- rhombohedral Pt3Ag5 (R-3m, No. 166): vdW-DF2 D(E) averaged from about 0.4 eV below to about 0.4 eV above EF 0.409 states/eV per atom
- orthorhombic YSc2RhAl3Si2 (Amm2, No. 38), neutral rhodium vacancy defect (VRh), 36-atom simulation cell: HSE06 hybrid DFT D(E) averaged from about 0.4 eV below to about 0.4 eV above EF 0.303 states/eV per atom
- Nb3AlC (Cmcm), neutral Al-on-Nb antisite (15-fold site), 30-atom cell: HSE06 hybrid DFT D(E) averaged from about 0.4 eV below to about 0.4 eV above EF 0.355 states/eV per atom
- rhombohedral Hf3Zr2C2N3 (R3m, No. 160), substitutional tantalum impurity at the zirconium site (TaZr) (next to 6 N), 16.7% Ta-doped: r2SCAN meta-GGA D(E) averaged from about 0.4 eV below to about 0.4 eV above EF 0.237 states/eV per atom
- monoclinic Sb3Te2Se2 (C2/m, No. 12): DFT (PBEsol) D(E) averaged from about 0.4 eV below to about 0.4 eV above EF 0.376 states/eV per atom, Hill shear modulus 13.11 GPa, E_Hill 34.88 GPa, Poisson's ratio (Hill) 0.330
- hexagonal Zr5Al3N (P63/mcm, No. 193), substitutional phosphorus impurity at the nitrogen site (PN), 1-in-4 replacement: GAM D(E) averaged from about 0.4 eV below to about 0.4 eV above EF 0.714 states/eV per atom
- CrB-type manganese monoboride: HISS D(E) averaged from about 0.4 eV below to about 0.4 eV above EF 0.290 states/eV per atom, spin polarization ratio near the Fermi energy -19.88 %, largest local magnetic moment (spin contribution) 3.569 μB
- monoclinic ordered Sn0.5Ge0.5 (Cm, No. 8), substitutional bismuth impurity at the germanium site (BiGe) (site 4 of 4), 1-in-16 replacement: optB88-vdW D(E) averaged from about 0.4 eV below to about 0.4 eV above EF 0.235 states/eV per atom
- orthorhombic TiMoSiGe (Pmm2, No. 25): DFT (PBEsol) D(E) averaged from about 0.4 eV below to about 0.4 eV above EF 0.599 states/eV per atom
- Sr5InGa5 (P-6m2): optB88-vdW D(E) averaged from about 0.4 eV below to about 0.4 eV above EF 0.556 states/eV per atom
- HgGeTe (P3m1), Ga substituting for Hg, 11.1% Ga: HSEsol D(E) averaged from about 0.4 eV below to about 0.4 eV above EF 0.228 states/eV per atom
- monoclinic Mo6MnTe6 (C2/m, No. 12), neutral oxygen interstitial (O_i), 26-atom simulation cell: rVV10 (remark: not the ground state) D(E) averaged from about 0.4 eV below to about 0.4 eV above EF 0.288 states/eV per atom, spin polarization ratio near the Fermi energy -33.88 %, M_tot per cell 9.512 μB, largest local magnetic moment (spin contribution) 3.998 μB
- tetragonal Ba7BiSb2O2 (I4/mmm, No. 139), neutral hydrogen interstitial (H_i), 24-atom simulation cell: HSE06 hybrid DFT D(E) averaged from about 0.4 eV below to about 0.4 eV above EF 0.268 states/eV per atom
- monoclinic Y4P4Te3Se (Cm, No. 8): r2SCAN meta-GGA D(E) averaged from about 0.4 eV below to about 0.4 eV above EF 0.252 states/eV per atom, enthalpy of mixing ΔH_mix from the P21/m end members YPSe and YPTe 19.75 meV atom⁻¹
- monoclinic Sr2PdNiAs4 (Pm, No. 6), substitutional platinum impurity at the palladium site (PtPd), 1-in-4 replacement: r2SCAN meta-GGA D(E) averaged from about 0.4 eV below to about 0.4 eV above EF 0.383 states/eV per atom
- trigonal TaTi2SiC4 (P3m1, No. 156), substitutional nitrogen impurity at the carbon site (NC) (next to 3 Si and 1 Ta), 1-in-16 replacement: DFT (PBEsol) D(E) averaged from about 0.4 eV below to about 0.4 eV above EF 0.253 states/eV per atom
- ZnWN2 (P63mc), Si substituting for N (6-fold site), 25% Si: r2SCAN meta-GGA D(E) averaged from about 0.4 eV below to about 0.4 eV above EF 0.320 states/eV per atom
- cubic ruthenium dioxide (Pa-3, No. 205), substitutional phosphorus impurity at the oxygen site (PO), 1-in-32 replacement: r2SCAN meta-GGA D(E) averaged from about 0.4 eV below to about 0.4 eV above EF 0.555 states/eV per atom
- hexagonal Zr3PdAu2Zn3 (P-62m, No. 189), neutral hydrogen interstitial (H_i), 27-atom simulation cell: HSE06 hybrid DFT D(E) averaged from about 0.4 eV below to about 0.4 eV above EF 0.461 states/eV per atom
- trigonal Zr3W3Al2C4 (P3m1, No. 156), substitutional niobium impurity at the zirconium site (NbZr) (site 2 of 3), 1-in-12 replacement: HSE06 hybrid DFT D(E) averaged from about 0.4 eV below to about 0.4 eV above EF 0.324 states/eV per atom
- cubic quadruple perovskite LaMn7O12: r2SCAN+rVV10 D(E) averaged from about 0.4 eV below to about 0.4 eV above EF 0.155 states/eV per atom, spin polarization ratio near the Fermi energy 99.85 %, largest local magnetic moment (spin contribution) 3.599 μB; vs observed: LaMn7O12 (C2/m): ordered moment = 3.86 μB (for Mn, the largest, on the A-site manganese, at 1.5 K, by neutron diffraction, on a powder)
- tetragonal NbMoCr2N2 (P4mm, No. 99), neutral niobium-on-chromium antisite (NbCr) (site 2 of 2), 24-atom simulation cell: LAK D(E) averaged from about 0.4 eV below to about 0.4 eV above EF 0.392 states/eV per atom
- orthorhombic W2TiMoTe8 (Pmm2, No. 25), neutral copper interstitial (Cu_i), 24-atom simulation cell: rVV10 D(E) averaged from about 0.4 eV below to about 0.4 eV above EF 0.361 states/eV per atom
- Y8Si3PTe4 (R-3m), neutral Si interstitial, 32-atom cell: r2SCAN meta-GGA D(E) averaged from about 0.4 eV below to about 0.4 eV above EF 0.258 states/eV per atom
- orthorhombic Ti13Si3 (Pmm2, No. 25), substitutional gallium impurity at the silicon site (GaSi) (site 3 of 3), 1-in-6 replacement: HSE06 hybrid DFT D(E) averaged from about 0.4 eV below to about 0.4 eV above EF 0.624 states/eV per atom
- orthorhombic HfNb2TiO8 (Pmm2, No. 25), neutral niobium vacancy defect (VNb) (site 2 of 2), 24-atom simulation cell: r2SCAN meta-GGA D(E) averaged from about 0.4 eV below to about 0.4 eV above EF 0.474 states/eV per atom
- monoclinic Ti6C5O (C2/m, No. 12): r2SCAN meta-GGA D(E) averaged from about 0.4 eV below to about 0.4 eV above EF 0.265 states/eV per atom
- Ti3Ta2NbRu6 (P-3m1), neutral Nb-on-Ru antisite (next to 1 Nb, 3 Ta and 4 Ti), 36-atom cell: r2SCAN+D3(BJ)-ATM+SOC D(E) averaged from about 0.4 eV below to about 0.4 eV above EF 0.730 states/eV per atom
- tetragonal Mn3Co (P4/mmm, No. 123), substitutional rhodium impurity at the cobalt site (RhCo), 1-in-8 replacement: r2SCAN+rVV10 (remark: doubtful: it relaxed to a cell whose proportions differ from the given one's by over 8%) D(E) averaged from about 0.4 eV below to about 0.4 eV above EF 0.734 states/eV per atom, spin polarization ratio near the Fermi energy -44.49 %, M_tot per cell 103 μB, largest local magnetic moment (spin contribution) 4.123 μB
- cubic Nb3Ir (Pm-3n, No. 223), substitutional germanium impurity at the iridium site (GeIr), 1-in-8 replacement: r2SCAN-L D(E) averaged from about 0.4 eV below to about 0.4 eV above EF 0.771 states/eV per atom
- tetragonal NbWMo6 (P4/mmm, No. 123), neutral tungsten-on-molybdenum antisite (WMo) (site 1 of 3), 32-atom simulation cell: OFR2 D(E) averaged from about 0.4 eV below to about 0.4 eV above EF 0.511 states/eV per atom
- tetragonal Pt5AgSi (P4/mmm, No. 123), substitutional gallium impurity at the silicon site (GaSi), 1-in-4 replacement: optB86b-vdW D(E) averaged from about 0.4 eV below to about 0.4 eV above EF 0.754 states/eV per atom